Computed values

formula  space group  system  theory  remark  mean atomic volume [Å^3/atom]  observed
monoclinic LiAsSe₂  C2/m  P-1 starting geometry  PBEsol  -  20.5  LiAsSe2 (Cc): volume = 21.74 Å³/atom (100 K, diffraction)
columbite TiO₂  -  (010) biaxial strain, ε = +3%  Buckingham (force field)  -  10.4  unstrained TiO2 (P42/mnm): volume = 10.41 Å³/atom (diffraction)
trigonal Hf₂ZrSe₆  P-3m1  (0001) biaxial strain, ε = +2.4%  PET-OMat-S+D3(BJ) (machine-learned potential)  -  25.2  -
tetragonal CoNiZnSn  P4mm  -  PBE  -  13.9  -
In5As3Sb2  I-4m2  -1.6% biaxial strain in the (001) plane  PBEsol  -  30.3  -
B2 CuZr  -  under uniaxial strain of +1% in the [110] direction  SevenNet-0 (machine-learned potential)  -  17.6  -
PdAuSn8  C222  -  r2SCAN  -  24.8  -
tetragonal Y₂AuCuSb₄  P-4m2  -  PBEsol  -  22.7  -
tetragonal TiTaCo₆  P4/mmm  under uniaxial strain of -1% in the [100] direction  PBEsol  -  11.2  -
hexagonal MoP  P6₃/mmc  -  optB88-vdW  doubtful: it relaxed to a cell whose proportions differ from the given one's by over 8%  15.1  MoP (P-6m2): volume = 14.35 Å³/atom (diffraction)
orthorhombic GaAl₄P₅  Imm2  -  LDA  -  20.0  -
tetragonal Mn₃Ag₂Cu₅  P4/mmm  (001) biaxial strain, ε = +0.8%  MACE-MPA-0 (machine-learned potential)  -  14.0  -
Cd2MgSe3  P3m1  +1.5% uniaxial strain along [1-100]  PBE  -  28.7  -
hexagonal Pt₂Al  P6₃/mmc  -  r2SCAN  -  14.7  -
rhombohedral LaNi₃B₄O₁₂  R32  -  PBEsol  -  9.5  -
monoclinic Cd₃Ga₂SiO₈  Cm  -  LDA  -  11.4  -
monoclinic Zr₂CoNiSi₄  Pm  (001) biaxial strain, ε = +1.5%  PBEsol  -  14.9  -
MnNiV4O12  C2  -  PBE+U  -  14.4  -
trigonal In₃GaSe₂S₂  P3m1  (0001) biaxial strain, ε = +4.5%  rev-vdW-DF2  -  28.7  -
tetragonal Fe₂Mn  I4/mmm  under uniaxial strain of -1.5% in the [110] direction  PET-OMat-S (machine-learned potential)  -  11.1  -
cubic SrCa₃F₈  Pm-3m  under uniaxial strain of +1% in the [111] direction  MACE-MPA-0 (machine-learned potential)  -  14.9  -
monoclinic As₂Se₃  C2/m  -  PBE+D3(BJ)  -  22.9  volume = 23.13 Å³/atom (diffraction)
Ru3Pt  P-6m2  -1.5% biaxial strain in the (0001) plane  LDA  -  13.3  -
rhombohedral AlBAsSb  R3m  (0001) biaxial strain, ε = +1.5%  PBE  -  22.1  -